DFT results

Task: estimate the WC result for rock-salt ZnO (Fm-3m) (at 6 GPa).
Answer: theoretical E_gap 1.01 eV
In the lab, ZnO (hexagonal) at ambient pressure shows a band gap of 3.2 eV (300 K, direct).

Task: estimate the r2SCAN result for B2 ScAg (Pm-3m) (at 2.5 GPa).
Answer: electron-phonon coupling constant λ 0.369 and mean free path le of conduction electrons at room temperature 5.550 nm

Task: estimate the r2SCAN result for MoTiN2 (#44) (under biaxial strain of -0.8% in the (001) plane).
Answer: atomic volume 9.7 Å³ per atom

Task: estimate the PBEsol on HSE06 bands + spin-orbit coupling result for GaAlN2 (R-3m) (+1.6% uniaxial strain along [0001]).
Answer: μn (directional avg., T = 300 K) 514.4 cm² V⁻¹ s⁻¹, electron mobility μe in the loading direction at room temperature 587.5 cm² V⁻¹ s⁻¹, average electron mobility perpendicular to the stress at room temperature 477.9 cm² V⁻¹ s⁻¹, hole mobility μh at room temperature (averaged over directions) 37.52 cm² V⁻¹ s⁻¹, μp (∥ stress, 300 K) 12.23 cm² V⁻¹ s⁻¹ and mean hole mobility transverse to the applied stress at room temperature 50.16 cm² V⁻¹ s⁻¹
Measurements on Al0.5Ga0.5N (alloy, P63mc) find an electron mobility of 33.6 cm²/(V s) (film, doped, 1.4e+18 carriers per cm³, 295 K, Hall mobility, van der Pauw Hall effect). Measurements on Al0.5Ga0.5N (alloy, wurtzite, P63mc) find a hole mobility of 2.7 cm²/(V s) (film, 2.2e+17 carriers per cm³, p-type, Mg-doped, on AlN/sapphire template).

Q: What does PBEsol give for B1 NaF (remark: doubtful)?
A: The average κL at room temperature is 15.88 W/m·K and the orientation-averaged phonon thermal conductivity at room temperature for isotopically pure material is 15.88 W/m·K.
When NaF (Fm-3m) is measured, the thermal conductivity is 10.5 W/(m K) (polycrystal, 273 K, pressed compact).

Q: What does PBEsol give for Al2TaRu (#139)?
A: The density of states within about 0.2 eV of the Fermi energy is 0.899 states/eV per atom, the Fermi-surface average of vF is 4.377 10⁵ m/s, the GH is 53.08 GPa, the VRH-averaged elastic modulus E is 145.2 GPa, the second-order elastic constant C11 is 231.7 GPa and the second-order elastic constant C12 is 179.7 GPa.

Q: What does PBEsol give for HfRh3 (Pm-3m) (-3.6% biaxial strain in the (001) plane, other dimensions held)?
A: The basal-plane resistivity scaling figure of merit (ρ0λ) is 6.745 10⁻¹⁶ Ω m², the c-axis resistivity scaling figure of merit (ρ0λ) is 7.294 10⁻¹⁶ Ω m², the strain energy is 73.33 meV/atom and the mean in-plane stress σ∥ (positive = tensile) is -24.35 GPa.

Q: What does LDA give for wurtzite BeO (#186) (at 3 gigapascals)?
A: The atomic volume is 6.5 Å³ per atom.
Measurements on BeO (P63mc) at ambient pressure find a volume of 6.90 Å³/atom (diffraction).

Task: estimate the PBE result for LiI (Fm-3m).
Answer: ν_VRH 0.240, longitudinal sound velocity vl (polycrystalline) 2.985 km/s, polycrystalline transverse sound velocity 1.745 km/s and ΘD (elastic) 191.4 K
Experiment gives it a Poisson's ratio of 0.264 (single crystal, 300 K), a longitudinal speed of sound of 2.85 km/s (298 K), a transverse speed of sound of 1.609 km/s (NaCl structure, polycrystal, derived from elastic constants and density, VRH average) and a Debye temperature of 177 K (NaCl structure, 298 K, from elastic constants, from room-temperature elastic constants).

Q: What does PET-MAD-S 1.6 (machine-learned potential) give for Ta3ZrC4 (#47)?
A: The incompressibility is 245 GPa.

Q: What does PBE give for B4 MgSe?
A: The E_form is -1.26 eV atom⁻¹.
In experiments on MgSe (phase not stated), the formation enthalpy is -65.2 kcal/mol (298 K).

Q: What does PET-OMat-S (machine-learned potential) give for Al2CuNi (#123)?
A: The lowest zone-centre optic mode frequency (negative when imaginary) is 90.32 cm-1.

Task: estimate the PET-MAD-S 1.6 (machine-learned potential) result for zinc-blende GaAs (F-43m) (-1.2% biaxial strain in the (001) plane).
Answer: atomic volume 22.5 Å³ per atom
In experiments on unstrained GaAs (F-43m), the volume is 22.59 Å³/atom (diffraction).

Q: What does PBEsol give for fluorite CaF2?
A: The incompressibility is 87 GPa.
When it is measured, the bulk modulus is 81 GPa (fluorite).

Task: estimate the PET-OMat-S (machine-learned potential) result for fluorite-type NbH2 (Fm-3m) (-2.4% uniaxial strain along [001]) (remark: without LO-TO splitting).
Answer: highest Γ-point phonon frequency 1297 cm-1

Task: estimate the PBEsol result for NiZr2 (#140).
Answer: c-axis resistivity scaling figure of merit (ρ0λ) 13.27 10⁻¹⁶ Ω m²